Simulation summary

Pt$_{3}$Co [Pmmm, No. 47] / r2SCAN / net magnetic moment μ 0.77 Bohr magnetons per atom [experiment: Co0.25Pt0.75 (Pm-3m): saturation moment per atom = 0.7 μB]
SnCuO$_{3}$ [Pmma, No. 51] / TM / net magnetic moment μ 0.20 Bohr magnetons per atom
Co2Pd4Ni5 [C2/m] / PBEsol / net magnetic moment μ 0.75 Bohr magnetons per atom
YbMn2Ge2 [I4/mmm], (100) surface, 3.9 Å film / PBEsol+SOC (remark: 4f moments left out) / net magnetic moment μ 1.21 Bohr magnetons per atom
FeOsBaO$_{6}$(11$\bar{2}$0) slab [P312, No. 149], 7.6 Å slab / HSE12 / net magnetic moment μ 0.52 Bohr magnetons per atom
RhCo2Ni2Al5 [P4/mmm] / r2SCAN / net magnetic moment μ 0.14 Bohr magnetons per atom
VScO$_{3}$(001) slab [Pnma, No. 62], 7.5 Å slab / r2SCAN / net magnetic moment μ 0.40 Bohr magnetons per atom
AgCo$_{2}$ [P$\bar{3}$m1, No. 164] / PBEsol+SOC / net magnetic moment μ 1.10 Bohr magnetons per atom
Fe3Co5 [P3m1], (11-20) surface, 4.9 Å film / HSE06 (remark: doubtful: the cells may differ in a second way, such as a distortion that only some of them made, so their differences needn't come from the stated change) / net magnetic moment μ 2.38 Bohr magnetons per atom
AgV$_{2}$O$_{6}$ [P$\bar{1}$, No. 2] / r2SCAN / net magnetic moment μ 0.11 Bohr magnetons per atom
NiPd$_{2}$(001) slab [I4/mmm, No. 139], 21.8 Å slab / PBEsol / net magnetic moment μ 0.51 Bohr magnetons per atom
Fe2Co3Ni2, (100) film, about 8 Å thick (on the ordered crystal's own axes), with Ru for the outermost Fe / r2SCAN / net magnetic moment μ 1.76 Bohr magnetons per atom
Fe$_{2}$GdB$_{2}$(100) slab [I4/mmm, No. 139], 3.6 Å slab / PBEsol / net magnetic moment μ 2.13 Bohr magnetons per atom
Sr2NiO3Cl, (100) film, about 8 Å thick, with V for the outermost Ni / optPBE-vdW / net magnetic moment μ 0.21 Bohr magnetons per atom
MoGe$_{2}$O$_{6}$(001) slab [C2/c, No. 15], 10.6 Å slab / PBEsol / net magnetic moment μ 0.11 Bohr magnetons per atom
Ta$_{2}$MnF$_{12}$ [P$\bar{1}$, No. 2] / HSE06 / net magnetic moment μ 0.33 Bohr magnetons per atom
ZrTiAg, (101) film, about 10 Å thick, with Au for the outermost Ag / HSE06 / net magnetic moment μ 0.17 Bohr magnetons per atom
Al$_{3}$Ni$_{2}$V(110) slab [P4/mmm, No. 123], 5.9 Å slab / PBEsol (remark: doubtful) / net magnetic moment μ 0.16 Bohr magnetons per atom
Cu$_{5}$Ni$_{4}$Co(100) slab [C2/m, No. 12], 6.2 Å slab / r2SCAN / net magnetic moment μ 0.43 Bohr magnetons per atom
Cu$_{2}$Co$_{3}$ [R$\bar{3}$m, No. 166] / r2SCAN / net magnetic moment μ 1.06 Bohr magnetons per atom
Fe$_{2}$KSe$_{3}$(110) slab [Cmcm, No. 63], 6.9 Å slab / PBEsol / net magnetic moment μ 0.21 Bohr magnetons per atom
Ni$_{4}$Ir, (100) surface slab, film thickness ~8 Å, {310}-oriented with respect to the parent cubic axes, Cu in place of the outermost Ni / HSE06 / net magnetic moment μ 0.82 Bohr magnetons per atom
TiNiSi-type CoMnGe(001) slab, 3.5 Å slab / PBEsol+SOC / net magnetic moment μ 1.48 Bohr magnetons per atom
Nb2CrRu [P4/mmm], (110) surface, 4.4 Å film / WC / net magnetic moment μ 0.37 Bohr magnetons per atom
CdI2-type CoBr$_{2}$, atomically thin sheet, 1 layer thick / HSE06 / net magnetic moment μ 1.00 Bohr magnetons per atom
Cu$_{2}$Co$_{5}$(100) slab [Immm, No. 71], 6.2 Å slab / r2SCAN / net magnetic moment μ 1.34 Bohr magnetons per atom
Mn3SiC [I4/mcm] / r2SCAN / net magnetic moment μ 1.44 Bohr magnetons per atom
Cu$_{8}$Co(001) slab [I4/mmm, No. 139], 3.6 Å slab / r²SCAN+rVV10 / net magnetic moment μ 0.23 Bohr magnetons per atom
NaCl-type PuSb(001) slab, 6.2 Å slab / HSE06 / net magnetic moment μ 2.50 Bohr magnetons per atom
VPd2Cu, (110) film, about 8 Å thick, with Ni for the outermost Cu / r2SCAN (remark: doubtful) / net magnetic moment μ 0.32 Bohr magnetons per atom
Ni$_{6}$PdFe$_{2}$, (001) surface slab, thickness: approx. 7 Å, indexing: ordered cell, substitution: Pt for outermost Ni / HSE06 (remark: doubtful: the cells may be in different spin or electronic states, so their differences needn't come from the stated change) / net magnetic moment μ 1.29 Bohr magnetons per atom
NiAgO$_{2}$, (001) surface slab, thickness: approx. 7 Å, indexing: ordered cell, substitution: Cu for outermost Ag / PBEsol / net magnetic moment μ 0.24 Bohr magnetons per atom